We ran LDA on SrCd₂InSn (space group #42) and found that its density of states within about 0.4 eV of the Fermi level is 0.255 states/eV per atom.

We ran DD-RSH-CAM on scheelite-type CaMoO₄ (space group #88) (biaxially strained by +3% in the (110) plane) and found that its theoretical smallest direct gap is 6.483 eV. As measured, unstrained CaMoO4 (I41/a) has a band gap of 3.87 eV (powder, optical band gap).

We ran r²SCAN+D4+SOC on cinnabar (HgS) (space group P3221) and found that its volume is 24 Å³/atom. Experimentally, HgS (P3221) has a volume of 23.55 Å³/atom (diffraction).

We ran r2SCAN on K₂AgSbO₄ (space group #82) and found that its lattice constant a is 6.342 Å, its lattice constant c is 7.241 Å, its density is 4.240 g/cm³, its mean distance to the nearest neighbour is 2.171 Å, its shortest distance from Sb to its first shell of neighbours is 1.891 Å and its longest distance from Sb to its first shell of neighbours is 1.891 Å.

When FeNi₇ (space group #225) is calculated with EAM (force field), the volume is 11 Å³/atom.

When IrIn₂ (space group #225) is calculated with N12, the bulk modulus is 115 GPa.

When HfRuIrAl (space group #216) (under uniaxial strain of +2% in the [111] direction) is calculated with HSEsol, the theoretical smallest direct gap is 0.559 eV, the energy relative to the unstrained cell is 6.366 meV/atom and the uniaxial stress, positive in tension is 6.922 GPa.

We ran r²SCAN+D3(BJ) on HfSnPt₃Se₁₀ (space group #156) (at 1.5 GPa) and found that its lattice constant a is 3.737 Å, its density is 8.438 g/cm³, its mean distance to the nearest neighbour is 2.574 Å and its mean distance from the Hf site to its 6 nearest neighbours is 2.661 Å.

We ran rev-vdW-DF2 on Pb2HgSnSe4 (space group P2/m) and found that its density of states within about 0.2 eV of the Fermi level is 0.151 states/eV per atom.

When Nb₂Cu (space group #11) is calculated with r2SCAN, the mean distance from the Nb site to its 14 nearest neighbours is 2.961 Å.

When ZrHfC₂ (space group #160) is calculated with HSE06, the theoretical band gap is 0.9 eV.

When ScNiF₆ (space group #148) (at 6 GPa) is calculated with PET-OMat-S (machine-learned potential), the lowest optical phonon at the zone centre (negative if imaginary) is 142.6 cm⁻¹.